Relaxed structures from a DFT study of Sb on Ba's site in BaTiO3 (R3m)

They can include metastable forms and reference structures, such as a clean host or a free molecule. Learned potentials proposed many of the starting structures, and made any amorphous part.

A periodic cell (Ba11O36SbTi12, charge +3), relaxed in DD-RSH-CAM with forces of up to 0.12 eV/Å left:
60
Lattice="-5.6797 6.5584 -4.6628 2.8399 8.198 4.6628 5.6797 6.5584 -4.6628" pbc="T T T"
Ba -0.003 9.887 -7.026
O -1.427 12.288 -6.877
O 1.406 12.287 -6.874
O -0.006 14.728 -6.916
O 1.448 17.18 -6.841
Ti -0.023 13.122 -6.086
Ti -2.724 8.226 -5.798
Ti 2.727 8.21 -5.817
Ba 2.856 11.444 -4.693
O -4.255 9.05 -4.57
O -1.398 9.029 -4.61
O 1.39 9.027 -4.609
O 4.26 9.043 -4.568
O 1.502 14.02 -4.558
O 4.214 13.971 -4.577
O 2.864 16.52 -4.563
O -0.005 11.384 -4.532
O -2.673 6.606 -4.449
O 2.665 6.615 -4.447
Ti 5.686 9.708 -3.681
Ti -2.755 5.088 -3.571
Ti 0.009 9.859 -3.615
Ti 2.713 5.111 -3.544
Ti 2.833 14.649 -3.548
Ba 2.851 8.232 -2.367
O -2.833 13.012 -2.396
Ba 5.598 13.019 -2.387
Ba 0.073 13.074 -2.405
Ba -2.867 8.145 -2.322
O 2.826 13.084 -2.279
O 5.699 17.845 -2.254
O -1.41 5.696 -2.227
O 1.393 5.696 -2.23
O -0.01 8.074 -2.239
O -1.43 10.598 -2.227
O 1.437 10.643 -2.217
O 4.155 10.674 -2.152
O 4.349 15.541 -2.223
O 1.341 15.557 -2.224
O -0.026 17.851 -2.245
O -1.553 15.258 -1.817
Ti -0.029 6.551 -1.274
Ti -2.834 11.211 -1.275
Ti 2.82 11.447 -1.274
Sb -2.846 14.135 -0.837
O -1.56 12.809 -0.089
O 7.245 12.81 -0.085
Ba 2.81 4.873 -0.038
Ba 0.004 9.805 0.009
Ba 5.666 9.828 0.011
Ba 2.831 14.749 -0.037
O -0.008 4.842 0.119
O 1.427 7.4 0.052
O 4.249 7.434 0.053
O 1.282 12.329 0.091
O 4.358 12.344 0.106
O 2.812 9.797 0.207
Ti 2.836 8.111 0.911
Ba 2.831 11.434 2.358
O 1.54 8.691 2.833

A periodic cell (Ba11O36SbTi12, charge +2, net moment 1 μB), relaxed in DD-RSH-CAM with forces of up to 0.10 eV/Å left:
60
Lattice="-5.6797 6.5584 -4.6628 2.8399 8.198 4.6628 5.6797 6.5584 -4.6628" pbc="T T T"
Ba -0.026 9.863 -6.988
O -2.89 9.822 -6.879
O 2.822 9.782 -6.879
O 1.44 12.292 -6.892
O 0.033 14.746 -6.859
O 1.455 17.282 -6.868
O -1.367 12.301 -6.839
Ti 0.057 13.108 -6.056
Ti -2.816 8.243 -5.816
O 4.575 8.734 -4.699
Ba 2.864 11.482 -4.698
O -2.804 6.54 -4.567
O -1.367 9.023 -4.589
O 1.508 8.955 -4.584
O 1.457 13.954 -4.568
O 2.84 16.398 -4.612
O -4.12 9.12 -4.458
O 0.032 11.38 -4.548
O 4.193 13.976 -4.542
O 1.399 18.707 -4.489
Ti 5.836 9.786 -3.608
Ti 2.819 14.669 -3.61
Ti -0.077 9.911 -3.535
Ba -0.026 3.377 -2.396
Ba 2.906 8.168 -2.412
Ba 5.609 13.053 -2.376
O 1.419 5.829 -2.297
Ba -2.81 8.162 -2.326
O -1.469 10.722 -2.283
O 1.406 10.674 -2.261
O 4.136 10.676 -2.256
O 2.791 13.11 -2.268
Ba -0.078 13.16 -2.327
O -1.345 5.788 -2.215
O 0.001 8.19 -2.238
O 1.229 15.628 -2.232
O 4.24 15.597 -2.221
Ti 0.038 6.594 -1.345
Ti 2.762 11.454 -1.329
Ti 5.481 16.482 -1.256
Ti -2.9 11.383 -1.104
Ba 2.853 4.962 -0.02
Ba 5.645 9.807 -0.02
Ba -0.033 9.862 -0.015
O 6.086 14.64 -0.037
Ba 2.791 14.727 -0.021
O 0.009 4.783 0.106
O 1.427 7.385 0.078
O 2.815 9.836 0.067
O -1.383 12.271 0.084
O 1.361 12.332 0.081
O 4.372 12.39 0.093
O 4.178 7.436 0.208
Ti 2.758 8.242 0.959
Ti -0.086 13.159 0.989
Ti 5.749 13.002 1.086
O 1.393 9.025 2.391
O 2.675 6.761 2.738
O 4.004 9.088 2.753
Sb 2.407 8.426 3.963

A periodic cell (Ba11O36SbTi12, charge +1), relaxed in DD-RSH-CAM with forces of up to 0.16 eV/Å left:
60
Lattice="-5.6797 6.5584 -4.6628 2.8399 8.198 4.6628 5.6797 6.5584 -4.6628" pbc="T T T"
O 1.427 17.152 -6.974
O -2.841 9.76 -6.885
O 2.873 9.769 -6.922
O 1.437 12.231 -6.918
O -1.401 12.263 -6.865
O 0.011 14.665 -6.85
Ti -0.029 13.101 -6.008
Ti -2.745 8.277 -5.877
Ti 2.716 8.286 -5.869
Ba 2.835 11.484 -4.653
Ba -0.005 16.375 -4.665
O 2.828 6.464 -4.563
O -4.365 8.821 -4.631
O 4.408 8.838 -4.642
O -1.44 8.995 -4.595
O 1.499 8.978 -4.638
O 0.008 11.372 -4.557
O 1.479 13.911 -4.563
O 4.232 13.938 -4.577
O 2.837 16.31 -4.569
O 1.414 18.773 -4.629
O -2.796 6.432 -4.544
O -1.454 13.948 -4.543
Ti 2.837 14.732 -3.649
Ti -0.097 9.934 -3.472
Ti 5.675 9.992 -3.429
Ba 0 3.383 -2.389
Ba 2.855 8.185 -2.37
O 0.012 8.141 -2.261
Ba -2.864 8.192 -2.346
O -1.371 10.604 -2.305
O 1.451 10.641 -2.269
O 4.304 10.583 -2.342
Ba -0.034 13.165 -2.342
Ba 5.68 13.17 -2.331
Ba 2.824 18.032 -2.336
O -1.372 5.749 -2.241
O 1.39 5.764 -2.233
O -2.837 12.971 -2.249
O 2.861 13.033 -2.233
O 1.342 15.575 -2.229
O 4.341 15.576 -2.248
O -1.511 15.541 -2.088
Ti -0.014 6.574 -1.309
Ti 2.7 11.539 -1.199
Ti -2.877 11.615 -1.137
Sb -0.002 0.667 -0.438
Ba 2.82 4.955 -0.004
Ba -0.021 9.821 0.004
O -1.391 12.225 0.047
O 1.461 12.24 0
Ba 2.835 14.755 -0.018
O 0.018 4.839 0.094
O 1.451 7.424 0.128
O 2.865 9.794 0.087
O 4.34 12.296 0.091
Ti 2.835 8.226 1.022
Ti 5.71 13.15 1.019
Ti -0.157 13.18 1.099
O 1.569 8.985 2.56

A periodic cell (Ba11O36SbTi12, charge +2, net moment 1 μB), relaxed in HSE06:
60
Lattice="-5.6797 6.5584 -4.6628 2.8399 8.198 4.6628 5.6797 6.5584 -4.6628" pbc="T T T"
Ba 0.011 9.896 -7.025
O -1.414 12.3 -6.857
O 1.418 12.295 -6.859
O 0.002 14.752 -6.894
O 1.457 17.217 -6.846
Ti -0.002 13.132 -6.058
Ti -2.733 8.239 -5.838
Ba 2.869 11.462 -4.688
O -1.404 9.028 -4.603
O 1.398 9.032 -4.595
O -4.258 9.076 -4.566
O 4.266 9.064 -4.565
O 1.484 14.013 -4.562
O 4.206 13.992 -4.566
O 2.855 16.499 -4.552
O -2.712 6.585 -4.481
O 2.715 6.589 -4.467
O 0.009 11.401 -4.53
Ti 5.688 9.736 -3.661
Ti 0.037 9.856 -3.607
Ti 2.84 14.679 -3.571
Ba 2.863 8.215 -2.36
Ba 0.045 13.09 -2.384
Ba 5.635 13.052 -2.379
Ba -2.846 8.162 -2.338
O -2.841 13.099 -2.279
O 2.826 13.09 -2.266
O -0.008 17.904 -2.264
O 5.7 17.88 -2.266
O -1.399 5.707 -2.229
O 1.398 5.714 -2.217
O 0.001 8.102 -2.236
O -1.441 10.641 -2.22
O 1.436 10.641 -2.226
O 4.177 10.678 -2.167
O 1.356 15.579 -2.226
O 4.334 15.562 -2.219
O -1.519 15.344 -1.93
Ti 0.014 6.528 -1.285
Ti 2.832 11.465 -1.277
Ti -2.835 11.276 -1.234
Ti 5.618 16.404 -1.2
Sb -2.83 14.278 -0.686
Ba 2.834 4.899 -0.012
Ba 0.008 9.816 -0.005
Ba 5.672 9.835 0.006
O -1.521 12.672 -0.043
O 7.194 12.662 -0.032
Ba 2.847 14.754 -0.026
O -0.005 4.877 0.119
O 1.438 7.408 0.081
O 4.244 7.434 0.087
O 1.322 12.327 0.089
O 4.336 12.338 0.101
O 2.822 9.82 0.19
Ti 2.845 8.153 0.973
Ti 0.062 13.247 1.069
Ti 5.629 13.245 1.067
Ba 2.848 11.441 2.352
O 1.503 8.784 2.734

A periodic cell (Ba11O36SbTi12, charge +1), relaxed in r2SCAN with forces of up to 0.18 eV/Å left:
60
Lattice="-5.6797 6.5584 -4.6628 2.8399 8.198 4.6628 5.6797 6.5584 -4.6628" pbc="T T T"
Ba -0.017 9.851 -6.989
O 1.42 17.161 -6.977
O -2.85 9.766 -6.903
O 2.877 9.786 -6.935
O 1.446 12.249 -6.926
O -1.419 12.268 -6.887
O 0.003 14.704 -6.883
Ti -0.052 13.127 -5.949
Ti -2.742 8.254 -5.848
Ti 2.723 8.269 -5.849
Ba -0.007 6.56 -4.665
O -2.796 6.472 -4.575
O 2.83 6.495 -4.588
O -4.363 8.81 -4.634
O 4.396 8.821 -4.648
O -1.443 8.992 -4.608
O 1.485 8.985 -4.641
O 0.014 11.4 -4.587
Ba 2.841 11.476 -4.64
O -1.421 13.925 -4.582
O 1.461 13.915 -4.591
O 4.254 13.928 -4.61
O 2.843 16.338 -4.592
Ba -0.006 16.387 -4.638
O 1.417 18.788 -4.628
Ti 2.831 14.738 -3.608
Ti -2.977 5.001 -3.52
Ti -0.059 9.934 -3.443
Ti 5.681 9.964 -3.413
Ba -0.002 3.351 -2.367
O -1.389 5.739 -2.272
O 1.418 5.74 -2.274
Ba -2.863 8.201 -2.328
O 0.02 8.15 -2.273
Ba 2.845 8.193 -2.349
O -1.372 10.606 -2.301
O 1.443 10.634 -2.281
O 4.286 10.596 -2.337
O -2.833 13.01 -2.278
Ba -0.025 13.138 -2.319
O 2.863 13.06 -2.263
Ba 5.681 13.148 -2.311
O 1.374 15.559 -2.266
O 4.316 15.568 -2.272
O -1.521 15.516 -2.102
Ti -0.022 6.569 -1.264
Ti 2.745 11.543 -1.166
Ti -2.869 11.619 -1.097
Sb -0.005 0.619 -0.42
Ba 2.824 4.916 0.021
Ba -0.01 9.83 0.026
O -1.399 12.234 0.043
O 1.463 12.252 0.001
O 0.016 4.849 0.058
O 1.441 7.39 0.093
O 2.863 9.788 0.081
O 4.311 12.287 0.058
Ti 2.832 8.193 1.057
Ti 5.678 13.178 1.081
O 1.558 8.957 2.539

A periodic cell (Ba11O36SbTi12, charge +2, net moment 1 μB), relaxed in DD-RSH-CAM:
60
Lattice="-5.6797 6.5584 -4.6628 2.8399 8.198 4.6628 5.6797 6.5584 -4.6628" pbc="T T T"
Ba 0.014 9.896 -7.023
O -1.41 12.309 -6.861
O 1.415 12.305 -6.86
O 0.002 14.754 -6.897
O 1.465 17.219 -6.843
Ti -0.004 13.14 -6.067
Ti -2.728 8.236 -5.829
Ba -2.843 11.451 -4.684
Ba 2.87 11.463 -4.695
O -1.401 9.025 -4.601
O 1.397 9.031 -4.59
O -4.258 9.075 -4.564
O 4.271 9.066 -4.563
O 1.49 14.023 -4.557
O 4.2 13.995 -4.558
O 2.858 16.504 -4.557
O -2.707 6.59 -4.481
O 2.711 6.594 -4.465
O 0.009 11.387 -4.528
Ti 5.692 9.73 -3.668
Ti -2.778 5.063 -3.598
Ti 0.038 9.852 -3.609
Ti 2.841 14.685 -3.569
Ba 2.862 8.223 -2.361
Ba 5.632 13.048 -2.384
Ba 0.045 13.092 -2.394
Ba -2.842 8.164 -2.334
O -2.841 13.097 -2.277
O 2.822 13.088 -2.264
O -0.006 17.893 -2.252
O 5.703 17.866 -2.252
O -1.397 5.711 -2.234
O 1.396 5.718 -2.22
O 0.003 8.095 -2.231
O -1.443 10.642 -2.218
O 1.436 10.646 -2.227
O 4.165 10.686 -2.16
O 1.354 15.58 -2.22
O 4.337 15.562 -2.214
O -1.524 15.334 -1.928
Ti 0.019 6.525 -1.29
Ti 2.824 11.472 -1.284
Ti -2.831 11.275 -1.239
Ti 5.619 16.397 -1.192
Sb -2.831 14.275 -0.701
Ba 0.011 9.815 -0.002
Ba 5.67 9.838 0.006
O -1.521 12.688 -0.045
O 7.195 12.678 -0.033
Ba 2.85 14.754 -0.028
O -0.002 4.868 0.115
O 1.442 7.4 0.08
O 4.24 7.433 0.083
O 1.312 12.334 0.092
O 4.348 12.346 0.106
O 2.819 9.806 0.194
Ti 2.845 8.146 0.967
Ti 5.632 13.257 1.064
Ba 2.848 11.439 2.346
O 1.501 8.774 2.74
